First-principles data

Calculations on KPrS2 (R-3m, no. 166) with CHGNet 0.3.0 (machine-learned potential) yield a shear modulus (Hill average) of 12.49 GPa, a Young's modulus (Hill average) of 32.93 GPa, an elastic constant C11 of 51.40 GPa, an elastic constant C12 of 21.89 GPa, an elastic constant C13 of 22.01 GPa and an elastic constant C33 of 39.92 GPa.
Calculations on Ni2Pd4TaV (C222, no. 21) with PET-OMat-S (machine-learned potential) yield a shear modulus (Hill average) of 73.21 GPa, a Young's modulus (Hill average) of 194.8 GPa, a Poisson's ratio (Hill average) of 0.330, a longitudinal speed of sound in a polycrystal of 5.036 km/s, a transverse speed of sound in a polycrystal of 2.534 km/s and an elastic Debye temperature of 350.1 K.
With MACE-MPA-0 (machine-learned potential), we obtain for SrAl2P2 (P63/mmc) a shear modulus (Hill average) of 43.08 GPa, a Young's modulus (Hill average) of 107.0 GPa, an elastic constant C11 of 127.2 GPa, an elastic constant C12 of 44.83 GPa, an elastic constant C13 of 39.51 GPa and an elastic constant C33 of 121.7 GPa.
Calculations on Cs3RbOI2 (Immm) with DFT-PBEsol yield a shear modulus (Hill average) of 4.52 GPa, a Young's modulus (Hill average) of 12.00 GPa, a Poisson's ratio (Hill average) of 0.326, a longitudinal speed of sound in a polycrystal of 2.070 km/s and a transverse speed of sound in a polycrystal of 1.052 km/s.
With PET-OMat-S (machine-learned potential), we obtain for CoFeRu2 (P4/mmm, no. 123) a shear modulus (Hill average) of 140.9 GPa, a Young's modulus (Hill average) of 339.8 GPa, an elastic constant C11 of 389.5 GPa, an elastic constant C12 of 41.51 GPa, an elastic constant C13 of 138.9 GPa and an elastic constant C33 of 313.9 GPa.
Calculations on FeRh4Sn2Zn (P4/mmm, no. 123) with DFT-PBEsol (remark: not the ground state) yield a shear modulus (Hill average) of 68.82 GPa, a Young's modulus (Hill average) of 185.1 GPa, an elastic constant C11 of 271.2 GPa, an elastic constant C12 of 143.9 GPa, an elastic constant C13 of 177.9 GPa and an elastic constant C33 of 244.7 GPa.
Calculations on Zr2Zn3Al3 (Pmmm) with PET-MAD-S 1.6 (machine-learned potential) yield a shear modulus (Hill average) of 63.78 GPa, a Young's modulus (Hill average) of 158.0 GPa, a Poisson's ratio (Hill average) of 0.239, a longitudinal speed of sound in a polycrystal of 5.682 km/s, a transverse speed of sound in a polycrystal of 3.329 km/s and an elastic Debye temperature of 431.0 K.
Calculations on Co5NiCu (I4mm) with SevenNet-0 (machine-learned potential) yield a shear modulus (Hill average) of 53.97 GPa, a Young's modulus (Hill average) of 148.4 GPa, an elastic constant C11 of 307.4 GPa, an elastic constant C12 of 130.7 GPa, an elastic constant C13 of 169.9 GPa and an elastic constant C33 of 225.3 GPa.
Calculations on MnNb5Rh4 (P4/mmm, no. 123) with PET-OMat-S (machine-learned potential) (remark: doubtful: the cell is unstable against strain in DFT) yield a shear modulus (Hill average) of 50.83 GPa, a Young's modulus (Hill average) of 141.1 GPa, an elastic constant C11 of 318.9 GPa, an elastic constant C12 of 130.4 GPa, an elastic constant C13 of 167.0 GPa and an elastic constant C33 of 320.1 GPa.
Calculations on Al2FeHf2Ir2Mn (P-4m2, no. 115) with DFT-PBEsol yield a shear modulus (Hill average) of 99.31 GPa, a Young's modulus (Hill average) of 257.5 GPa, an elastic constant C11 of 351.6 GPa, an elastic constant C12 of 126.2 GPa, an elastic constant C13 of 153.8 GPa and an elastic constant C33 of 328.7 GPa.
Calculations on AgAu6Ti (C2/m, no. 12) with SevenNet-l3i5 (machine-learned potential) yield a shear modulus (Hill average) of 15.31 GPa, a Young's modulus (Hill average) of 44.23 GPa, a Poisson's ratio (Hill average) of 0.444, a longitudinal speed of sound in a polycrystal of 3.123 km/s, a transverse speed of sound in a polycrystal of 0.989 km/s and an elastic Debye temperature of 128.6 K.
Calculations on KNaNb2O6 (Cm, no. 8) with DFT-PBEsol yield a shear modulus (Hill average) of 59.99 GPa, a Young's modulus (Hill average) of 157.6 GPa, a Poisson's ratio (Hill average) of 0.313, a longitudinal speed of sound in a polycrystal of 6.972 km/s and a transverse speed of sound in a polycrystal of 3.636 km/s. In the lab, K0.5Na0.5NbO3 (alloy, Amm2) shows a Young's modulus of 102 GPa (298 K, poled ceramic, constant field). In the lab, KNaNb2O6 (alloy, Amm2) shows a shear modulus of 54.6 GPa (ultrasonic interferometry at 2.7-10.8 GPa).
With PET-OMAD-S (machine-learned potential), we obtain for C3CdTi4 (P6_3/mmc, no. 194) a shear modulus (Hill average) of 85.61 GPa, a Young's modulus (Hill average) of 214.7 GPa, an elastic constant C11 of 307.0 GPa, an elastic constant C12 of 92.39 GPa, an elastic constant C13 of 71.11 GPa and an elastic constant C33 of 239.5 GPa.
Calculations on CoCuP (F-43m, no. 216) (in the CoCuAs lattice) with PET-OMat-S (machine-learned potential) yield a shear modulus (Hill average) of 38.67 GPa, a Young's modulus (Hill average) of 97.38 GPa, an elastic constant C11 of 110.8 GPa, an elastic constant C12 of 45.63 GPa, an elastic constant C44 of 43.37 GPa and a Poisson's ratio (Hill average) of 0.259.
Calculations on MgO6Sc2Si (R-3, no. 148) with DFT-PBEsol yield a shear modulus (Hill average) of 93.01 GPa, a Young's modulus (Hill average) of 231.9 GPa, an elastic constant C11 of 337.2 GPa, an elastic constant C12 of 131.6 GPa and an elastic constant C13 of 54.53 GPa.
Calculations on C3Ge12Sn (Pm, no. 6) with PET-OMat-S (machine-learned potential) yield a shear modulus (Hill average) of 40.18 GPa, a Young's modulus (Hill average) of 101.6 GPa, a Poisson's ratio (Hill average) of 0.265, a Vickers hardness (empirical estimate) of 6.067 GPa, a longitudinal speed of sound in a polycrystal of 4.802 km/s and a transverse speed of sound in a polycrystal of 2.716 km/s.
With PET-OMat-S (machine-learned potential), we obtain for CdSSe2Te3Zn5 (Pm, no. 6) a shear modulus (Hill average) of 22.18 GPa, a Young's modulus (Hill average) of 57.54 GPa, a Poisson's ratio (Hill average) of 0.297, a longitudinal speed of sound in a polycrystal of 3.841 km/s, a transverse speed of sound in a polycrystal of 2.063 km/s and an elastic Debye temperature of 229.0 K.
With DFT-PBEsol, we obtain for Cd3MgS2Te2 (R3m, no. 160) a shear modulus (Hill average) of 14.58 GPa, a Young's modulus (Hill average) of 39.67 GPa, an elastic constant C11 of 70.47 GPa, an elastic constant C12 of 36.00 GPa, an elastic constant C13 of 33.23 GPa and an elastic constant C33 of 79.18 GPa.
Calculations on AgGaS2 (P3m1, no. 156) (in the AgAlS2 lattice) with DFT-r2SCAN yield a shear modulus (Hill average) of 26.39 GPa, a Young's modulus (Hill average) of 72.29 GPa, an elastic constant C11 of 136.1 GPa, an elastic constant C12 of 66.72 GPa and an elastic constant C13 of 57.88 GPa. Experiment gives unstrained AgGaS2 (I-42d) a shear modulus of 19 GPa and a Young's modulus of 52 GPa.
Calculations on Au2Ca3Mg2P4 (P-3m1, no. 164) with DFT-PBEsol yield a shear modulus (Hill average) of 42.00 GPa, a Young's modulus (Hill average) of 105.3 GPa, an elastic constant C11 of 156.7 GPa, an elastic constant C12 of 66.64 GPa, an elastic constant C13 of 32.22 GPa and an elastic constant C33 of 96.34 GPa.
With DFT-r2SCAN, we obtain for Pb2MgSbBi (Cmc21) a shear modulus (Hill average) of 15.11 GPa, a Young's modulus (Hill average) of 39.20 GPa, a Poisson's ratio (Hill average) of 0.297, a longitudinal speed of sound in a polycrystal of 2.576 km/s and a transverse speed of sound in a polycrystal of 1.383 km/s.
With PET-MAD-S 1.6 (machine-learned potential), we obtain for Ga2Ru (P4/mmm, no. 123) a shear modulus (Hill average) of 73.10 GPa, a Young's modulus (Hill average) of 182.4 GPa, a highest zone-centre vibration of the computed cell of 308.4 cm⁻¹, a Poisson's ratio (Hill average) of 0.247, a longitudinal speed of sound in a polycrystal of 5.241 km/s and a transverse speed of sound in a polycrystal of 3.036 km/s.
Calculations on MgNi4Sn2Sr (R-3m, no. 166) with SevenNet-l3i5 (machine-learned potential) yield a shear modulus (Hill average) of 24.57 GPa, a Young's modulus (Hill average) of 66.54 GPa, an elastic constant C11 of 138.5 GPa, an elastic constant C12 of 87.67 GPa, an elastic constant C13 of 46.61 GPa and an elastic constant C33 of 86.04 GPa.
Calculations on Ge2CdS2Te (P-3m1) with MACE-MPA-0 (machine-learned potential) yield a shear modulus (Hill average) of 27.25 GPa, a Young's modulus (Hill average) of 71.34 GPa, an elastic constant C11 of 95.03 GPa, an elastic constant C12 of 43.11 GPa, an elastic constant C13 of 49.41 GPa and an elastic constant C33 of 87.04 GPa.
Calculations on AgLa2LiO2Se2 (P-4m2, no. 115) with MACE-MPA-0 (machine-learned potential) yield a shear modulus (Hill average) of 33.34 GPa, a Young's modulus (Hill average) of 86.28 GPa, an elastic constant C11 of 135.5 GPa, an elastic constant C12 of 41.82 GPa, an elastic constant C13 of 48.50 GPa and an elastic constant C33 of 89.29 GPa.
With PET-OMat-S (machine-learned potential), we obtain for C3MoNbSi (P3m1, no. 156) a shear modulus (Hill average) of 60.88 GPa, a Young's modulus (Hill average) of 165.4 GPa, an elastic constant C11 of 295.7 GPa, an elastic constant C12 of 149.0 GPa, an elastic constant C13 of 151.9 GPa and an elastic constant C33 of 259.1 GPa.
Calculations on Cd5S2Se2Te (P1, no. 1) with DFT-PBEsol yield a shear modulus (Hill average) of 26.32 GPa, a Young's modulus (Hill average) of 67.02 GPa, a highest zone-centre vibration of the computed cell of 246.7 cm⁻¹, an energy relative to the C2/m order of -1.136 meV/atom, a Poisson's ratio (Hill average) of 0.273 and a longitudinal speed of sound in a polycrystal of 3.534 km/s.
With MACE-MPA-0 (machine-learned potential), we obtain for Al4As4B3P3 (R3m, no. 160) a shear modulus (Hill average) of 29.98 GPa, a Young's modulus (Hill average) of 79.95 GPa, an elastic constant C11 of 112.5 GPa, an elastic constant C12 of 59.25 GPa, an elastic constant C13 of 55.58 GPa and an elastic constant C33 of 161.6 GPa.
With DFT-r2SCAN, we obtain for AlInPSb (P3m1, no. 156) (in the InGaPSb lattice) a shear modulus (Hill average) of 32.43 GPa, a Young's modulus (Hill average) of 83.11 GPa, an elastic constant C11 of 111.3 GPa, an elastic constant C12 of 44.01 GPa and an elastic constant C13 of 31.34 GPa.
Calculations on HLaS (P-6m2, no. 187) with PET-OMAD-S (machine-learned potential) yield a shear modulus (Hill average) of 27.72 GPa, a Young's modulus (Hill average) of 72.65 GPa, an elastic constant C11 of 114.5 GPa, an elastic constant C12 of 58.88 GPa, an elastic constant C13 of 29.00 GPa and an elastic constant C33 of 115.1 GPa.
With CHGNet 0.3.0 (machine-learned potential), we obtain for Gd2C (R-3m) a shear modulus (Hill average) of 9.38 GPa, a Young's modulus (Hill average) of 25.66 GPa, an elastic constant C11 of 77.48 GPa, an elastic constant C12 of 34.23 GPa, an elastic constant C13 of 16.29 GPa and an elastic constant C33 of 34.86 GPa.
With MACE-MPA-0 (machine-learned potential), we obtain for Al2CuInO4 (P-6m2, no. 187) a shear modulus (Hill average) of 76.01 GPa, a Young's modulus (Hill average) of 193.8 GPa, an elastic constant C11 of 270.7 GPa, an elastic constant C12 of 96.16 GPa, an elastic constant C13 of 42.73 GPa and an elastic constant C33 of 392.9 GPa.